DFT results

PBEsol predicts that B2 TiPt (Pm-3m) has a V/N of 15.5 Å³ per atom. Experimentally, it has a volume of 16.26 Å³/atom (diffraction).
r2SCAN predicts that Cu4KSe3 (P4/mmm, No. 123) (+1.2% [100] uniaxial strain) has a V/N of 19.5 Å³ per atom.
PET-OMat-S+D3(BJ) (machine-learned potential) gives Sb4STe5 (Pm) a V/N of 30.5 Å³ per atom.
PBE+U predicts that Fe11GdW (Imm2, No. 44) has a V/N of 13.1 Å³ per atom.
PET-MAD-S 1.6 (machine-learned potential) predicts that spinel CdIn2Se4 (Fd-3m) has a V/N of 26.6 Å³ per atom.
PBEsol gives Sc4InGaN6 (C2/m) a V/N of 11.2 Å³ per atom.
PBEsol gives FeO6RuSb2 (Pmm2, No. 25) (remark: doubtful) a V/N of 12.7 Å³ per atom.
PBEsol predicts that wurtzite gallium phosphide (P63mc, No. 186) has a V/N of 20.1 Å³ per atom. In experiments on GaP (F-43m), the volume is 20.24 Å³/atom (diffraction).
CHGNet 0.3.0+D3(BJ) (machine-learned potential) gives GeN2OSi (Cm, No. 8) (+1.5% [010] uniaxial strain) a V/N of 12.7 Å³ per atom.
PET-OMat-S+D3(BJ) (machine-learned potential) gives ordered In0.5Ga0.5Te (P-6m2, No. 187) a V/N of 32.4 Å³ per atom.
PBEsol gives MoSi2-type Hf2Cu (I4/mmm) a V/N of 18.0 Å³ per atom. As measured, it has a volume of 18.64 Å³/atom (diffraction).
PBE gives Sn2GeSiO8 (Imm2) a V/N of 10.8 Å³ per atom.